Calculated properties

With OFR2, we obtain for tetragonal Nb₂MoIr in P4/mmm a volume of 16 Å³ per atom. Calculations on tetragonal RuIn₃ in P4₂/mnm (+0.75% isotropic strain within the (110) plane) with PBEsol yield an energy relative to the unstrained cell of 1.159 meV/atom and a mean in-plane stress, positive in tension of 1.307 GPa. With PBEsol+DMFT, we obtain for Fe7Cu in Fm-3m a largest lasting moment of a d shell in the paramagnet of 1.875 μB, a largest instantaneous moment of a d shell of 2.430 μB and a mass enhancement of the quasiparticles of 4.794. With r²SCAN, we obtain for monoclinic Nb₃PtO₈ in Cm a density of states within about 0.4 eV of the Fermi level of 0.346 states/eV per atom. Calculations on Ag3ClI2 in Imm2 with HSE06 yield a theoretical band gap of 2.4 eV. Calculations on tetragonal USbBi in P4/nmm (+2.4% isotropic strain within the (001) plane) with SCAN+rVV10 yield a density of states within about 0.4 eV of the Fermi level of 2.283 states/eV per atom and a largest spin moment on one atom of 2.454 μB. With v2-sregTM, we obtain for rhombohedral BaIrRh₂In₄ in R3̄m (+4.5% isotropic strain within the (112̄0) plane) a density of states within about 0.2 eV of the Fermi level of 0.574 states/eV per atom. With r²SCAN, we obtain for monoclinic ScHfAu₄ in C2/m ([001]–[010] shear strain: +4.5%) a mean distance to the nearest neighbour of 2.836 Å, a shortest distance from Hf to its first shell of neighbours of 2.831 Å and a longest distance from Hf to its first shell of neighbours of 2.923 Å. With optB86b-vdW, we obtain for triclinic C₉H₄Cl₃IO in P1̄ (pressure: 1.5 GPa) a theoretical band gap of 3.2 eV. Calculations on MnFe3Pb4 in R3 with LDA yield a theoretical band gap of 0.0 eV. With r²SCAN, we obtain for rhombohedral Ba₂TlNbO₆ in R3̄ (uniaxial strain ε = +0.8% along [0001]) an energy relative to the unstrained cell of 0.472 meV/atom and a uniaxial stress, positive in tension of 1.280 GPa. With optB88-vdW, we obtain for cubic MgPtNiIn in F4̄3m (uniaxial strain ε = +2% along [111]) a volume of 16 Å³ per atom. Calculations on rhombohedral tantalum diselenide in R3̄m (+1.6% isotropic strain within the (0001) plane) with r2SCAN+D3(BJ) yield a lattice constant a of 3.537 Å, a lattice constant c of 19.09 Å, a density of 8.160 g/cm³, a mean distance to the nearest neighbour of 2.601 Å, a shortest distance from Se to its first shell of neighbours of 2.601 Å and a longest distance from Se to its first shell of neighbours of 2.601 Å. Experiment gives unstrained TaSe2 (3R, R-3m) a = 3.428, c = 19.1 Å (phase reported at Ta excess x 0.03-0.25). Experiment gives unstrained TaSe2 (CdCl2 type, R-3m) a density of 8.593 g/cm³ (powder, X-ray density). Calculations on orthorhombic CdHg₄SeTe₄ in Imm2 with PET-OMAD-S (machine-learned potential) yield a volume of 33 Å³ per atom. Calculations on cubic RuFeCoGa in F4̄3m with r2SCAN-L yield a volume of 13 Å³ per atom. Calculations on rhombohedral K₂MnGeF₆ in R3̄ (uud state) with PBEsol yield a mean distance to the nearest neighbour of 2.225 Å. With HSE06, we obtain for rhombohedral Mg₂HfGeO₆ in R3 (+3.6% strain along [0001], no Poisson relaxation) a theoretical band gap of 5.6 eV. With BLYP, we obtain for orthorhombic tin(II) sulfide in Imm2 (uniaxial strain ε = +1% along [001]) a theoretical band gap of 0.0 eV. When unstrained SnS (alpha-SnS, orthorhombic Pnma) is measured, the band gap is 1.05 eV. Calculations on InB4P4Sb in R3m with r²SCAN yield a volume of 16 Å³ per atom. With HSE06, we obtain for monoclinic LaSc₃As₄Se₄ in Pm (+0.75% isotropic strain within the (010) plane) a lattice constant a of 7.125 Å, a lattice constant b of 3.757 Å, a lattice constant c of 9.532 Å, a density of 5.788 g/cm³, a mean distance to the nearest neighbour of 2.718 Å and a shortest distance from Se to its first shell of neighbours of 2.763 Å. Calculations on CsK2TlCl4 in P2/m with r²SCAN yield a hole mass (harmonic mean over directions) of 1.856 m_e and a median energy of the optical transitions of 9.504 eV. Calculations on monoclinic TiPtSe₄ in P2/m with r2SCAN+D3(BJ) yield a volume of 22 Å³ per atom. Calculations on hexagonal TaFeSb in P6₃mc with SevenNet-0 (machine-learned potential) (remark: without LO-TO splitting) yield a highest zone-center phonon frequency of 246 cm⁻¹. With r²SCAN, we obtain for orthorhombic TiCo₄Ga₃ in Pmmm a density of 8.662 g/cm³, a mean distance to the nearest neighbour of 2.484 Å, a lattice constant a of 3.039 Å, a lattice constant b of 3.951 Å, a lattice constant c of 7.868 Å and a mean distance from the Ti site to its 8 nearest neighbours of 2.487 Å.